Calculated properties

SnSi2 (tin silicide) (#141), (110) biaxial strain, ε = -0.8%; DFT-PBEsol; average volume per atom: 24.1 Å3/atom
Ti2ZnGe (titanium zinc germanide) (#123); DFT (r2SCAN); average volume per atom: 15.2 Å3/atom
YSc6AlN8 (yttrium scandium aluminum nitride) (#65); DFT-PBEsol; average volume per atom: 11.2 Å3/atom
TaCo3 intermetallic (#69); DFT-PBEsol; average volume per atom: 11.8 Å3/atom [lab value: TaCo3 (Pm-3m): volume = 12.36 Å³/atom (diffraction)]
ordered Cd0.25Zn0.75Se0.5Te0.5 (#156); PET-MAD-S 1.6 (machine-learned potential); average volume per atom: 27.1 Å3/atom
Sc2InAlN4 (R-3m), -0.75% biaxial strain in the (0001) plane; PET-OMAD-S (machine-learned potential); average volume per atom: 10.7 Å3/atom
Ag5Sn (C2), -3% biaxial strain in the (100) plane; hybrid DFT (HSE06); average volume per atom: 18.1 Å3/atom
RbCdLaF6 (rubidium cadmium lanthanum fluoride) (#149); DFT (LDA); average volume per atom: 19.5 Å3/atom
CuInSn intermetallic (#216); DFT (LDA); average volume per atom: 20.2 Å3/atom
BaAu2SnSe4 (barium gold tin selenide) (#23); PET-MAD-S 1.6 (machine-learned potential); average volume per atom: 29.2 Å3/atom
CrC (Fm-3m), +1.6% biaxial strain in the (110) plane; SOGGA; average volume per atom: 8.3 Å3/atom
MoVSi3Ge (#8); DFT (r2SCAN); average volume per atom: 13.4 Å3/atom
HfSe (hafnium selenide) (#187); DFT (r2SCAN); average volume per atom: 19.2 Å3/atom
Sr2Rh3Mg (R-3m); DFT (r2SCAN); average volume per atom: 20.1 Å3/atom
CsAgS (cesium silver sulfide) (#129); DFT (r2SCAN); average volume per atom: 28.1 Å3/atom
NaRbK2OI2 (I4mm); rSCAN; average volume per atom: 34.4 Å3/atom